Formula, Space group, Case, Method, Atomic volume [Å3/atom], measured
ZrAlBO5, #15, -, DFT (r2SCAN), 9.0, -
CoSbO4, #109, -, r2SCAN+U, 10.8, -
GeSe (germanium selenide), #63, -, r2SCAN+rVV10, 26.2, GeSe (Pnma): volume 22.91 Å³/atom (diffraction)
ordered Ta0.5Nb0.5Te2, #11, non-spin-polarized, r2SCAN+rVV10, 26.6, -
Fe2NiCl6, #122, -, r2SCAN+U+rVV10, 21.1, -
Sn2MnZnN4, #82, -, r2SCAN+rVV10, 13.7, -
Ir4ZrS8, #164, -, r2SCAN+rVV10, 18.5, -
Sn2Co2Ge, #164, -, DFT (r2SCAN), 22.8, -
PtLi2S3, #162, -, r2SCANh, 16.2, -
Mg2WSe4, C2/m, -, r2SCAN+rVV10, 21.9, -
W2OsFeNa4O12, #2, -, r2SCAN+U, 11.1, -
Li4O, #129, -, DFT (r2SCAN), 13.1, -
ScCrTaO7, P21/c, -, r2SCAN+rVV10, 13.6, -
IrP2O5, #1, -, r2SCAN+rVV10, 12.1, -
CaZnSn2, R-3m, -, DFT (r2SCAN), 27.3, -
Sm2O3 (samaria), #167, -, r2SCANh, 15.8, Sm2O3 (C2/m): volume 14.97 Å³/atom (diffraction)